formula; space group; case; method; cell volume per atom [Å³ per atom]; experiment
anatase-type ZrO2; I41/amd; -; SevenNet-l3i5 (machine-learned potential); 14.9; ZrO2 (P21/c): volume = 11.72 Å³/atom (diffraction)
LaFeSi; P4/nmm; +1% uniaxial strain along [110]; DFT-PBE; 20.4; -
CsCl-type AuZn; -; -2% biaxial strain in the (001) plane; DFT-PBEsol; 15.3; unstrained AuZn (Pm-3m): volume = 15.58 Å³/atom (diffraction)
nickel zinc tantalum oxide Ni2Zn2Ta2O9; P-3c1; -; PBE+U; 11.2; -
tungsten; -; -; EAM (force field); 15.5; volume = 15.85 Å³/atom (diffraction)
Li1 Na1 Nb1 S6 Sb1; R3; +3% uniaxial strain along [0001]; DFT-PBE; 26.1; -
MoAg6 intermetallic; Fm-3m; -; DFT-PBEsol; 18.6; -
Ho7Ni4In13 intermetallic; P4/m; -; DFT-PBE; 23.2; -
C54 TiSi2; Fddd; -1.6% biaxial strain in the (010) plane; DFT-PBE; 13.8; unstrained TiSi2 (Fddd): volume = 14.14 Å³/atom (diffraction)
O4 Si1 Sn1; C2221; -; DFT-PBEsol; 16.2; -
Bi2 Ge1 Se2 Te2; I-4m2; -; PET-OMAD-S (machine-learned potential); 30.2; -
Hf3ZrO8; I-42m; +3% biaxial strain in the (100) plane; PET-MAD-S 1.6 (machine-learned potential); 11.7; -
PdPb2; I4/mcm; -; DFT-r2SCAN; 23.7; volume = 22.95 Å³/atom (diffraction)
Co4GeSi3; R3; -; DFT-PBEsol; 10.9; -
As3 B5 Ga1 P3; P3m1; -; PET-OMat-S (machine-learned potential); 14.1; -
Ga2 Ge2 S5; P-3m1; -; DFT (LDA); 18.2; -